{"compound": "YPbPO", "space_group": "P4/mmm", "method": "MACE-MPA-0 (machine-learned potential)", "remark": "without LO-TO splitting", "highest-frequency Γ mode without LO–TO splitting [cm-1]": 272}
{"compound": "Pd₄FePt₃", "space_group": "I4/mmm", "method": "EAM (force field)", "remark": "without LO-TO splitting", "highest-frequency Γ mode without LO–TO splitting [cm-1]": 231}
{"compound": "C", "system": "isolated sheet, -2.4% biaxial strain in its plane", "method": "CHGNet 0.3.0 (machine-learned potential)", "remark": "without LO-TO splitting", "highest-frequency Γ mode without LO–TO splitting [cm-1]": 1336}
{"compound": "HfV₃O₈", "space_group": "P2/m", "method": "CHGNet 0.3.0 (machine-learned potential)", "remark": "without LO-TO splitting", "highest-frequency Γ mode without LO–TO splitting [cm-1]": 712}
{"compound": "Ge₃S₂Se", "space_group": "P3̄m1", "method": "MACE-MPA-0 (machine-learned potential)", "remark": "without LO-TO splitting", "highest-frequency Γ mode without LO–TO splitting [cm-1]": 235}
{"compound": "V₂CN", "space_group": "P4/mmm", "method": "PET-OMat-S (machine-learned potential)", "remark": "without LO-TO splitting", "highest-frequency Γ mode without LO–TO splitting [cm-1]": 632}
{"compound": "β-TaNO", "system": "-1.2% uniaxial strain along [001]", "measured": "unstrained TaNO (P21/c): highest zone-centre phonon 835 cm⁻¹ (powder, Raman at ambient conditions)", "method": "CHGNet 0.3.0 (machine-learned potential)", "remark": "without LO-TO splitting", "highest-frequency Γ mode without LO–TO splitting [cm-1]": 701}
{"compound": "ordered Ta₀.₅Nb₀.₅Bi", "space_group": "Imm2", "method": "DFT-PBEsol", "remark": "without LO-TO splitting", "highest-frequency Γ mode without LO–TO splitting [cm-1]": 215}
{"compound": "BeZnS₂", "space_group": "P3m1", "system": "+3% biaxial strain in the (0001) plane", "method": "DFT-PBE", "remark": "without LO-TO splitting", "highest-frequency Γ mode without LO–TO splitting [cm-1]": 543}
{"compound": "GeC", "space_group": "P63/mmc", "system": "at 1 GPa", "method": "MACE-MPA-0+D3(BJ) (machine-learned potential)", "remark": "without LO-TO splitting", "highest-frequency Γ mode without LO–TO splitting [cm-1]": 751}
{"compound": "RhAl₃", "space_group": "P4/mmm", "method": "DFT-PBEsol", "remark": "without LO-TO splitting", "highest-frequency Γ mode without LO–TO splitting [cm-1]": 314}
{"compound": "Na2NbPO6", "space_group": "R32", "method": "MACE-MPA-0+D3(BJ) (machine-learned potential)", "remark": "without LO-TO splitting", "highest-frequency Γ mode without LO–TO splitting [cm-1]": 1179}